First-principles data

## ScP (No. 216)
r2SCAN+rVV10 results
energy of formation: -1.13 eV/atom
expt.: ScP (Fm-3m): formation enthalpy = -343 kJ/mol (298 K, Knudsen effusion at 1767-2209 K)

## Y11AgNb3ReO28 (P1)
HSE06 results
energy of formation: -3.18 eV/atom

## LiHf3NiPd2AlSn2 (Imm2)
r2SCANh results
energy of formation: -0.73 eV/atom

## ScGaTe₃ (No. 36)
r²SCAN results
energy of formation: -0.92 eV/atom